Crystal & Symmetry & Case & Functional & Remark & V/N [Å3/atom] & lab value \\
\hline
cubic BaSrHfNbO₆ & #216 & - & GGA-PBE & - & 14 & - \\
rhombohedral Hf₂ZrCN & #160 & -0.5% equibiaxial strain in (0001) & SCAN & - & 14 & - \\
HP3-silicon disulfide & - & +1.6% equibiaxial strain in (001) & WC & - & 22 & unstrained SiS2 (I-42d): volume 21.34 Å³/atom (diffraction) \\
orthorhombic K₃SbAs₂Cl₂ & #42 & at p = 3 GPa & MACE-MPA-0 (machine-learned potential) & - & 28 & - \\
NbVO4 & I41md & -3% uniaxial strain along [001] & GGA-PBEsol & - & 11 & - \\
rhombohedral NaHTa₂O₆ & #146 & - & SevenNet-l3i5 (machine-learned potential) & - & 13 & - \\
orthorhombic Tl-2201 & #64 & -2.4% equibiaxial strain in (001) & PBE+D3 & - & 16 & unstrained Tl2Ba2CuO6 (Cmce): volume 15.87 Å³/atom (diffraction) \\
hexagonal BiTaSe₄ & #187 & -3% equibiaxial strain in (0001) & PBE+D3(BJ) & - & 23 & - \\
cubic MnZn₄ & #229 & -1% [001] uniaxial strain & GGA-PBEsol & not the ground state & 18 & - \\
rhombohedral Ga₂PBi & #160 & -2% [0001] uniaxial strain & DFT-LDA & - & 25 & - \\
rhombohedral ordered Cd₀.₁₂₅Zn₀.₈₇₅Te & #160 & +1% equibiaxial strain in (0001) & bond-order (force field) & - & 28 & - \\
trigonal TiWC & #156 & +2% equibiaxial strain in (101̄0) & GGA-PBE & - & 13 & - \\
orthorhombic Pd₃Nb₂Te₈ & #55 & - & r2SCAN meta-GGA & - & 28 & - \\
Ba2ScNbO6 & P4/mmm & -3% biaxial strain in the (001) plane & r2SCAN meta-GGA & - & 14 & - \\
stannite Cu2CdSnSe4 & I-42m & +3% biaxial strain in the (001) plane & GGA-PBE & - & 26 & unstrained Cu2CdSnSe4 (I-42m): volume 24.26 Å³/atom (diffraction) \\
monoclinic CoAu₂Cu & #12 & -1% equibiaxial strain in (100) & GGA-PBEsol & - & 14 & - \\